Compound; Space group; System; observed; Functional; Remark; Result
YRh2Pt intermetallic; C2/m; neutral yttrium-site vacancy (20-fold site), pure-element reservoirs, 36-atom supercell; -; DFT-r2SCAN; -; defect formation enthalpy ΔH_f 5.7 eV
(11-20) AlCdSbS surface; R3m; film 4.3 angstroms in thickness; -; HISS; doubtful: it includes the strain energy of another functional's geometry; surface energy γ 0.4 J/m²
Ni4AgIn intermetallic; F-43m; palladium incorporated on the silver sublattice, on 1 of 4 sublattice sites; -; HISS; "not the ground state; doubtful"; density of states within about 0.4 eV of the Fermi energy 0.558 states/eV per atom
GaAlBaB2O7; R3; -; -; DFT-r2SCAN; -; "median of the energy distribution of optical transitions 12.01 eV; ΔE_mix vs. R32 BaGa2B2O7 and R32 BaAl2B2O7 -2.317 meV per atom"
(110) PdAsO4 surface; I41md; film 9.2 angstroms in thickness; -; DFT (LDA); -; WF 7.5 eV
Mg2Au3Ag4; C2/m; -; -; r²SCAN+SOC; -; theoretical E_gap 0.0 eV
iron aluminum germanide FeAlGe; P4/nmm; -; -; DFT-r2SCAN; -; V/N 14 Å³ per atom
Ca3Ir2Si4; C2/m; neutral Ir interstitial, 27-atom cell, from the pure elements; -; DFT-HSE06; doubtful: it includes the strain energy of another functional's geometry; defect formation enthalpy ΔH_f 0.7 eV
2H-SnS2; P-3m1; ultrathin sheet, 5-layer slab; -; DFT (LDA); -; hole effective mass (harmonic mean over directions) 2.637 m_0
calcium cobalt antimonide CaCoSb2; P4/nmm; gold incorporated on the cobalt sublattice, on 1 of 8 sublattice sites; -; PBEsol+DMFT; -; "max. long-lived d moment (PM state) 0.627 μB; highest instantaneous on-site magnetic moment of the d electrons 1.494 μB"
ordered Pb2Sn0.5Ge0.5Br6; C2/m; -; -; r²SCAN+rVV10; -; formation energy per atom -1.1 eV/atom
Ta2Nb2C3; -; (11-20) film, about 8 Å thick (on the ordered crystal's own axes); -; DFT-HSE06; -; theoretical E_gap 0.0 eV
cesium vanadium fluoride Cs2VF4; I4/mmm; (100)-oriented surface, film 6.3 angstroms in thickness; -; DFT-HSE06; not the ground state; largest local spin magnetic moment μ_spin 2.442 μB
InGa6P2As5; Imm2; neutral Cu interstitial, 28-atom cell; -; DFT-r2SCAN; -; largest host-atom relaxation distance 0.112 Å
ordered Ba0.25Ca0.75RuO3; Pm; -; -; DFT-r2SCAN; -; "density of states within about 0.4 eV of the Fermi energy 0.301 states/eV per atom; spin polarization around the Fermi energy -88.61 %; largest local spin magnetic moment μ_spin 1.433 μB"
ε-Al8Fe5; -; manganese incorporated on the aluminum sublattice (12-fold site), on 1 of 16 sublattice sites; -; DFT-r2SCAN; -; "density of states within about 0.4 eV of the Fermi energy 0.424 states/eV per atom; spin polarization around the Fermi energy -42.74 %; largest local spin magnetic moment μ_spin 2.870 μB"
Cu2GeSSe2; Cm; -; -; DFT-r2SCAN; -; "cell parameter a 6.683 Å; cell length b 11.57 Å; c 3.914 Å; theoretical density 5.275 g/cm^3; mean nearest-neighbour distance 2.316 Å; average distance from Se to its 4 nearest neighbors 2.390 Å"
potassium mercury telluride K2HgTe2; C2/m; -; -; DFT-HSE06; -; theoretical E_gap 2.3 eV
cobalt iron germanide Co2FeGe; Pm-3m; -; -; DFT-r2SCAN; doubtful; spin polarization around the Fermi energy 13.17 %
tantalum iridium silicide TaIrSi; Pnma; neutral iridium-site vacancy, pure-element reservoirs, 24-atom supercell; -; DFT-PBEsol; -; defect formation enthalpy ΔH_f 2.8 eV
Ta3Mo2Fe intermetallic; P4/mmm; (110)-oriented surface, film 8.9 angstroms in thickness; -; DFT-PBEsol; -; surface energy γ 2.9 J/m²
(11-20) NbTa2CN2 surface; P3m1; film 4.4 angstroms in thickness; -; DFT-HSE06; -; theoretical E_gap 0.0 eV
MgY3Ir3Zn2 intermetallic; Amm2; (010)-oriented surface, film 6.1 angstroms in thickness; -; DFT-PBEsol; -; surface energy γ 1.6 J/m²
indium gallium sulfide InGaS3; Cmc21; ultrathin sheet, layer count 1; bulk InGaS3 (P61): band gap 2.73 eV (imaging spectroscopic ellipsometry); HSE06+D3(BJ); -; theoretical minimum direct energy gap 3.219 eV
lead selenide PbSe2; I4/mcm; sodium incorporated on the lead sublattice, on 1 of 8 sublattice sites; -; rev-vdW-DF2; -; theoretical HOMO-LUMO gap 0.000 eV
In2O3; C2/m; -; In2O3 (R-3c): volume 12.61 Å³/atom (diffraction); DFT-r2SCAN; -; V/N 13 Å³ per atom
CaLa5; P4/mmm; (110) surface, 10.3 Å film; -; DFT-PBEsol; -; surface energy γ 0.8 J/m²
(010) ordered Cd0.75Zn0.25S0.75Se0.25 surface; Cm; film 6.1 angstroms in thickness; -; HISS; doubtful: it includes the strain energy of another functional's geometry; surface energy γ 0.4 J/m²
Pt3AgGa2; P4/mmm; (110) surface, 6.1 Å film; -; DFT-PBEsol; doubtful; WF 4.9 eV
yttrium oxide Y2O3; C2/m; -; Y2O3 (Ia-3): density 5.01 g/cm³ (theoretical density); DFT-PBEsol; -; "theoretical density 5.659 g/cm^3; mean nearest-neighbour distance 2.257 Å; average distance from Y to its 7 nearest neighbors 2.356 Å"
titanium rhodium phosphide TiRhP; P-62m; (10-10)-oriented surface, film 10.8 angstroms in thickness; -; HSEsol; -; WF 3.7 eV
rubidium beryllium phosphide Rb4BeP2; -; slab cut parallel to the (11-20) plane, slab thickness of about 9 Å, indexed in the ordered cell, Be atoms nearest the surface replaced with Sn; -; DFT-PBEsol; -; ionisation energy 2.7 eV